Simulation summary

Crystal  Space group  Method  Remark  Enthalpy of formation [eV per atom]  measured
Ge$_{6}$SnSe$_{8}$  R$\bar{3}$  rev-vdW-DF2  -  -0.20  -
ordered Rb$_{0.8}$Cs$_{0.2}$H  R$\bar{3}$m  r²SCAN  -  -0.26  -
CdCu4S5  I-4  HSE  doubtful: it includes the strain energy of another functional's geometry  -0.16  -
CaCuP  Amm2  GGA-PBEsol  doubtful: it relaxed to a cell whose proportions differ from the given one's by over 8%  -0.88  -
AgAuNiSn  P3m1  AM05  -  0.12  -
CoNi$_{3}$Se$_{4}$  P$\bar{4}$3m  DFT-LDA  -  -0.29  -
CaAgO$_{2}$  P4/mmm  TPSS  -  -1.56  -
AsGaO$_{2}$S  P4mm  RPA@r2SCAN  doubtful: it includes the strain energy of another functional's geometry  -1.10  -
Ni$_{4}$Cu$_{3}$  I4/mmm  MS-B86bl  doubtful: it includes the strain energy of another functional's geometry  0.10  -
NiAgGe$_{2}$  P2$_{1}$/m  HSE  -  0.03  -
Co4PtFe  Pmm2  MACE-MPA-0 (machine-learned potential)  -  -0.03  -
CaPdPO6  P312  TM  -  -1.72  -
TaIr$_{2}$Co  Ama2  r²SCAN  -  -0.49  -
Cu$_{2}$ZnSnSe$_{4}$  Pmn2$_{1}$  PET-OMat-S (machine-learned potential)  -  -0.39  Cu2ZnSnSe4 (I-4): formation enthalpy -392 kJ/mol (calorimetry of direct synthesis from the elements)
Lu$_{3}$InO$_{6}$  R$\bar{3}$  GGA-PBEsol  -  -3.13  -
Fe2Co3Ni2  R3m  SevenNet-0 (machine-learned potential)  -  0.04  -